First-principles data

BEEF-vdW predicts that rhombohedral Ti₂VMoC₄ (R3m, No. 160) has a DOS within ~0.2 eV of E_F of 0.481 states/eV per atom. PET-OMAD-S (machine-learned potential) gives cubic ZrAuAl (F4̄3m, No. 216) an isotropic shear modulus μ (Hill approximation) of 58.54 GPa, a Hill-averaged Young's modulus of 152.8 GPa, a single-crystal elastic constant C11 of 196.5 GPa, a single-crystal elastic constant C12 of 97.71 GPa, a single-crystal elastic constant C44 of 65.58 GPa and a Poisson's ratio (Voigt–Reuss–Hill average) of 0.305. r2SCAN predicts that β-NiMn (+0.8% uniaxial strain along [110]) has a minimum optical phonon frequency ω_min at the Γ point (imaginary modes negative) of 257.1 cm⁻¹. PET-OMat-S+D3(BJ) (machine-learned potential) predicts that AlSiS3 (P-31m) has a single-crystal elastic constant C44 of 0.81 GPa and a Poisson's ratio (Voigt–Reuss–Hill average) of 0.315. LDA gives CdZnTe2 (R3m) (+6.75% shear strain between [1-100] and [0001]) an E(ε) − E(0) of 6.296 meV atom⁻¹ and a τ of 0.966 GPa. r2SCAN gives Ir2AsPO8 (Imm2) a largest normal-mode wavenumber at the simulation cell's Brillouin-zone center of 907.8 cm⁻¹ and a largest atomic spin magnetic moment of 0.000 Bohr magnetons. HSE06 gives rhombohedral Pb₃HgSe₂Te₂ (R3̄m, No. 166) a calculated bandgap energy of 0.65 eV. r2SCAN+D3(BJ) predicts that trigonal BTe (P3̄m1, No. 164) (remark: without LO-TO splitting) has a top zone-centre optical mode of 999 cm⁻¹. r2SCAN gives rhombohedral CuFe₂IO₆ (R3, No. 146) (remark: doubtful: two programs disagree under PBEsol) a directional harmonic mean hole mass ⟨1/m_h*⟩⁻¹ of 5.977 m_e. LDA gives rhombohedral In₄GaN₅ (R3̄m, No. 166) a calculated minimum vertical band gap of 0.335 eV. Experimentally, Ga0.2In0.8N (alloy, P63mc) has a band gap of 0.98 eV (film, 10 K, photoluminescence). r2SCAN gives hexagonal cobalt monoboride (CoB) (P6₃/mmc, No. 194) a volume of 8.0 Å3/atom. Experiment gives CoB (Pnma) a volume of 7.86 Å³/atom (diffraction). HSE06 gives hexagonal BeZn₂STe₂ (P6₃mc, No. 186) (+1.5% biaxial strain in the (11-20) plane) a minimum optical phonon frequency ω_min at the Γ point (imaginary modes negative) of 30.94 cm⁻¹.